Computed values

orthorhombic Co5Fe6Ni (space group Cmmm), ε_biax = -0.5% in the (001) plane / EAM (force field) / energy difference ΔE with respect to the unstrained lattice 0.202 meV/atom / avg. in-plane stress (+ = tension) -0.566 GPa
rhombohedral AlLa2O6Sc (space group R3) / PBE / hole conductivity effective mass (directional harmonic mean) 1.963 m_0 / Voigt–Reuss–Hill shear modulus 48.16 GPa / E_Hill 127.7 GPa / c11 239.1 GPa / c12 100.8 GPa
cubic MgNiO2 (space group Fd-3m) / MACE-MPA-0 (machine-learned potential) / bulk modulus B 167 GPa
tetragonal N8SiZr5 (space group I-4) / PBE (remark: doubtful) / hole conductivity effective mass (directional harmonic mean) 1.538 m_0
NbSe2, sheet, +1% uniaxial strain along a shortest lattice vector / rev-vdW-DF2 / E_vac − EF 5.12 eV
rock-salt barium sulfide (space group Fm-3m) / PBEsol / V/N 32.1 Å³/atom [observed: volume 32.58 Å³/atom (diffraction)]
rhombohedral AlO6Sc3 (space group R32) / PBEsol / calculated bandgap energy 4.18 eV
CuNi2O3 (space group C2/m), -2.4% uniaxial strain along [001] / PBEsol / longest Ni bond length in the first coordination shell 2.090 Å / average Poisson strain 0.892 %
Ti2V3MoN6 (space group P3m1), at 15 GPa / MACE-MPA-0 (machine-learned potential) / V/N 8.8 Å³/atom
tetragonal ordered GaP0.5As0.5 (space group P-4m2), ε_biax = +1% in the (100) plane / PBEsol / unit-cell parameter c 11.19 Å / mass density 4.704 g/cm^3 / nearest-neighbor distance averaged over all atoms 2.403 Å / shortest center-to-vertex distance in the As coordination polyhedron 2.438 Å / longest As bond length in the first coordination shell 2.449 Å / strain perpendicular to the (100) plane -0.517 %
α-tantalum / TPSS / V/N 18.0 Å³/atom [observed: volume 18.06 Å³/atom (diffraction)]
Ti2Nb3ZrN6 (space group P3m1) / PBEsol / mass density 7.401 g/cm^3 / nearest-neighbor distance averaged over all atoms 2.157 Å / length of lattice vector a 3.065 Å / unit-cell parameter c 15.16 Å / mean distance d_avg of the 6 nearest atoms from the Zr site 2.232 Å